Calculated properties

CGaTa2 MAX phase(0001) surface
functional: the study of adsorption in HSE06 (starting from r²SCAN's structures)
remark: on one of two sides that nearly tie
energy of adsorption of H2O from the Heyd–Scuseria–Ernzerhof (HSE06) functional: -0.66 eV

Tb4HgS2 (R-3m), (0001) surface
functional: RPBE
RPBE ΔE_ads(*N): -2.63 eV

Pt15RuSi8 (F-43m, no. 216)
functional: PBEsol
density: 14.87 g/cc
ΔE vs. competing phases: -19 meV/atom
density of states at the Fermi level: 0.22 per eV per atom

Al2CuTa (P4/mmm, no. 123)
functional: r²SCAN
volume: 15 Å3/atom

LiMgN (Pnma)
functional: r²SCAN
density: 2.43 g/cc
ΔE vs. competing phases: -63 meV/atom
E_coh per atom: 3.47 eV/atom
expt.: LiMgN (antifluorite type): density 2.41 g/cm³

Ir4Sc11(100) surface (Fm-3m, no. 225)
functional: r²SCAN
E_surf: 1.6 J/m2

N4Zr3 (Pnma, no. 62)
functional: HSE06
calculated band gap: 2.0 eV
expt.: band gap 1.8 eV (optical absorption)

Ba3Cl2In2O5 (I4/mmm, no. 139)
functional: evGW0 from r²SCAN
minimum direct band gap (evGW0): 4.50 eV